Computed values

vdW-DF3-opt2 run on orthorhombic Zr₃AuC in Cmcm finished: calculated band gap = 0.00 eV
DD-RSH-CAM run on rhombohedral KClF₆ in R-3 finished: calculated band gap = 6.80 eV
vdW-DF-C09 run on CaAg3Ga3 in P21/m, (001) surface, 8.9 Å film finished: calculated band gap = 0.00 eV
GGA-PBEsol run on tetragonal BaVNiAs₂ in I-4m2 finished: calculated band gap = 0.00 eV
HSE run on ZrCuAgSi2 in F222 finished: calculated band gap = 0.00 eV
HSE12s run on RbHgBr3 in C2/m, (110) surface, 8.3 Å film finished: calculated band gap = 3.87 eV
HSE run on Y3Cu4Zn2 in C2/m, (110) surface, 7.8 Å film finished: calculated band gap = 0.00 eV
LDA run on Sr2Pd in I4/mcm, (101) surface, 10.1 Å film finished: calculated band gap = 0.00 eV
HSEsol run on rhombohedral NiCu₈Ga₆ in R-3, (0001) face, t_film = 9.9 Å finished: calculated band gap = 0.00 eV
GGA-PBEsol run on monoclinic ZnCd₄Se₂S₃ in C2 finished: calculated band gap = 0.88 eV
r²SCAN run on HfZrSn in P4/nmm, (100) surface, 6.1 Å film finished: calculated band gap = 0.00 eV
GGA-PBEsol run on orthorhombic Mg₂CdHg₂Te₅ in C222 finished: calculated band gap = 0.59 eV
LDA run on trigonal K₂SiH₆, (11-20) face, t_film = 10.6 Å finished: calculated band gap = 1.24 eV
HSE run on rhombohedral AgAu₃In₄O₈ in R-3m finished: calculated band gap = 1.26 eV
LDA run on monoclinic Hf₂Zr₃Se₁₀ in C2/m finished: calculated band gap = 0.27 eV
r2SCAN+SOC run on hexagonal La₆PdIn₂ in P-62m finished: calculated band gap = 0.00 eV
r²SCAN run on Nb2Co2In in P4/mbm, (100) surface, 10.5 Å film finished: calculated band gap = 0.00 eV
optPBE-vdW run on tetragonal ThNCl in P4/nmm finished: calculated band gap = 2.50 eV; vs expt.: band gap = 3.79 eV (UV-vis diffuse reflectance)
HISS run on Pt3Pd2Ga in C2/m, (010) surface, 4.2 Å film finished: calculated band gap = 0.00 eV
mBEEF run on hexagonal Fr₂RbSb in P6₃/mmc, (0001) face, t_film = 18.0 Å finished: calculated band gap = 0.36 eV
r²SCAN run on BaMg2Si2 in I4/mmm, (100) surface, 9.2 Å film finished: calculated band gap = 0.00 eV
HSE run on Pt2NiAl4 in R-3m, (10-10) surface, 6.0 Å film finished: calculated band gap = 0.00 eV
r²SCAN run on SrIrIn2Ga2 in Pmma, (001) surface, 7.3 Å film finished: calculated band gap = 0.00 eV
HSE run on Hf₆Sb₂As, film with its surfaces parallel to the (10-10) planes, ca. 13 Å thick, in the ordered crystal's own setting, outermost Hf sites occupied by Ti finished: calculated band gap = 0.00 eV
GGA-PBEsol run on monoclinic ZrTaC in C2/m, (110) face, t_film = 6.1 Å finished: calculated band gap = 0.00 eV
HSE run on monoclinic CaZrP₂O₈ in C2/m finished: calculated band gap = 5.65 eV
HSE run on Ti3Pd3Ge2Si, (10-10) film, about 11 Å thick (on the ordered crystal's own axes), with Ta for the outermost Ge finished: calculated band gap = 0.00 eV
TASK run on Bi3SbS2Te4 in Pm finished: calculated band gap = 0.89 eV
HSE run on rhombohedral FrCrSe₂ in R-3m finished: calculated band gap = 1.47 eV
HSE run on MnFeAl2 in Fm-3m finished: calculated band gap = 0.00 eV
HSE run on rhombohedral YTaN₂ in R-3m, (10-10) face, t_film = 5.6 Å finished: calculated band gap = 0.00 eV
GGA-PBEsol run on BaIn4Ge2 in P42/mnm finished: calculated band gap = 0.00 eV